Benchmark for jervisite (NaScSi2O6)

Volume. Calculations give 11.41 Å³/atom with the RPA on the volume (on PBEsol's orbitals), 11.4 Å³/atom with DFT (r2SCAN), 11.85 Å³/atom with MACE-MPA-0 (machine-learned potential), 11.43 Å³/atom with DFT-PBEsol, 11.47 Å³/atom with hybrid DFT (HSE06) and 11.69 Å³/atom with DFT-PBE. Measurements give 11.38 Å³/atom (diffraction).